Crystal & Space group & Case & Theory & Remark & Calculated E$_{g}$ [eV] & expt. \\
\hline
Hf1 S2 Se2 Zr1 & - & sheet & HSE03 & - & 1.2 & - \\
Pb2SnI6 & P-3m1 & -1.5% biaxial strain in the (0001) plane & HSE06@PBE & - & 2.5 & - \\
trigonal Mg1 O2 Zn1 & P3m1, no. 156 & +0.5% biaxial strain parallel to (0001) & HSE06@PBE & - & 3.7 & Mg1 O2 Zn1 (alloy, P63mc): band gap = 4.5 eV (film) \\
SnSiO4 & C2 & +1.5% biaxial strain in the (100) plane & HSE06@PBE & - & 4.1 & - \\
orthorhombic Co1 Ni4 Si10 & Immm, no. 71 & +2.4% (001) biaxial strain, out-of-plane dimension fixed & LDA & - & 0.0 & - \\
B3 ZnO & - & - & PBE0 & - & 3.0 & band gap = 3.27 eV (zinc blende) \\
moissanite-6H (SiC) & - & +1.6% (0001) biaxial strain, out-of-plane dimension fixed & GGA-PBEsol & - & 1.8 & unstrained SiC (6H, P63mc): band gap = 3.03 eV (0 K, indirect) \\
rhombohedral C1 Si1 Ta1 V1 & R3m, no. 160 & pressure: 10 GPa & LAK & - & 0.0 & - \\
cubic O3 Pb1 Si1 & Pm$\bar{3}$m, no. 221 & +0.8% biaxial strain parallel to (111) & PBE+D3(BJ) & - & 1.2 & - \\
RuSe2 & Pnnm & on the lattice of FeSe2 & GW (G₀W₀@PBEsol) & - & 0.7 & unstrained RuSe2 (Pa-3): optical gap = 1.0 eV (300 K, direct) \\
tetragonal Ba1 Cu1 Mn1 O5 Y1 & P4mm, no. 99 & - & r²SCAN & - & 0.0 & - \\
θ-Al$_{2}$Cu & I4/mcm, no. 140 & +2% biaxial strain parallel to (001) & GGA-PBEsol & - & 0.0 & unstrained Al2Cu (Al2Cu type, I4/mcm): band gap = 0 eV (a metal, no gap) \\
trigonal S1 Se1 W1 & P3m1, no. 156 & - & HSE06@PBE & - & 1.2 & S1 Se1 W1 (P3m1): optical gap = 1.9 eV (film, 1 layer, 0 K, photoluminescence) \\
hexagonal As1 Li3 & P6$_{3}$/mmc, no. 194 & - & HSE06@PBE & - & 1.2 & - \\
cubic Ge1 Ta1 & Fm$\bar{3}$m, no. 225 & - & optB86b-vdW & - & 0.0 & - \\
hexagonal Ba1 O18 W6 & P6mm, no. 183 & - & LDA & - & 0.0 & - \\
hexagonal Fe7 Ru1 & P$\bar{6}$m2, no. 187 & pressure: 4 GPa & SCAN & doubtful & 0.0 & - \\
tetragonal Hf1 Si1 Te1 & P4/nmm, no. 129 & +3% [110] uniaxial strain & PBE+D3(BJ) & - & 0.0 & - \\
tetragonal Ag1 In2 Sr1 & P4/mmm, no. 123 & +3% [100] uniaxial strain & GGA-PBE & - & 0.0 & - \\
GaTe & - & sheet, -0.75% biaxial strain in its plane & HSE06@PBE & - & 2.1 & - \\
trigonal Cd2 Pb1 Se4 Zn1 & P3m1, no. 156 & pressure: 6 GPa & HSE06@PBE & - & 1.6 & - \\
anatase TiO2 & I41/amd & +4.5% shear strain between [110] and [001] & GFN1-xTB (tight binding) & - & 1.8 & unstrained TiO2 (I41/amd): optical gap = 3.2 eV (the edge, not the first allowed direct transition, at room temperature, by optical absorption) \\
orthorhombic As1 O6 Pb2 Ta1 & Amm2, no. 38 & - & HSE06@PBE & - & 1.4 & - \\
CrVP2 & P-3m1 & on the lattice of CrVAs2 & GGA-PBE & - & 0.0 & - \\
monoclinic S3 Se5 W4 & Cm, no. 8 & +0.75% biaxial strain parallel to (100) & HSE06@PBE & - & 1.2 & - \\
cubic O6 Pb2 Ti1 Zr1 & Fm$\bar{3}$m, no. 225 & with the lattice vectors of Ba$_{2}$ZrTiO$_{6}$ & HSE & - & 3.8 & - \\
stishovite (SiO2) & P42/mnm & -1.2% uniaxial strain along [110] & GGA-PBEsol & - & 5.5 & unstrained SiO2 (P42/mnm): optical gap = 8.75 eV (single crystal, 290 K, optical absorption threshold) \\
Se2 V1 & - & sheet, +1.5% in-plane biaxial strain & HSE & not the ground state & 0.0 & - \\
Zr & Ibam & - & GGA-PBE & - & 0.0 & Zr (phase not stated): band gap = 0 eV (a metal, no gap) \\
monoclinic Ge1 Hf1 Si1 Ti1 & Pm, no. 6 & - & GGA-PBEsol & - & 0.0 & - \\
rhombohedral Al2 Ga5 N7 & R$\bar{3}$m, no. 166 & - & GGA-PBE & - & 1.0 & - \\
rock-salt BaS & Fm-3m & - & GGA-PBE & - & 2.2 & band gap = 3.81 eV (an indirect gap, at an unstated temperature) \\